First-principles data

When Cu2ZnSiS4 (Pmn21) is measured, the smallest direct gap is 3.48 eV (wurtz-stannite, single crystal, E parallel to c, extrapolated to 0 K, piezoreflectance).
Q: What does PBE0 give for copper zinc silicon sulfide (Cu2ZnSiS4) (Pmn2_1)?
A: The calculated minimum direct band gap is 3.35 eV.

Measurements on HoIr (Pm-3m) find a = 3.383 Å (CsCl type).
Task: estimate the HSE06+D3 result for HoIr (Pm-3m).
Answer: unit cell dimension a 3.332 Å

Measurements on ZnSe (F-43m) find a bulk modulus of 62.4 GPa (zincblende).
Task: estimate the rev-vdW-DF2 result for zinc selenide (ZnSe).
Answer: bulk modulus K 60 GPa

In experiments on Na2WO4 (Fd-3m), the volume is 13.59 Å³/atom (298 K, diffraction).
Task: estimate the HSE06 result for cubic sodium tungstate.
Answer: V/N 13.7 A^3/atom

Experimentally, Sr(NO3)2 (Pa-3) has a volume of 13.29 Å³/atom (173 K, diffraction).
Task: estimate the MS2 result for Sr(NO3)2 (Pa-3).
Answer: V/N 13.2 A^3/atom

Task: estimate the PBEsol result for Ba2CuTeO6 (C2/m).
Answer: formation energy -1.86 eV atom⁻¹

In the lab, PbMoO4 (I41/a) shows a = 5.434, c = 12.107 Å (diffraction).
Task: estimate the BEEF-vdW result for wulfenite (lead molybdate).
Answer: unit cell dimension a 5.540 Å and length of lattice vector c 12.447 Å

Experimentally, Mn3Si (Fm-3m) has a formation enthalpy of -137 kJ/mol, or -0.356 eV/atom (298 K).
Q: What does PBE0 give for Heusler-type trimanganese silicide?
A: The formation energy is -0.03 eV atom⁻¹.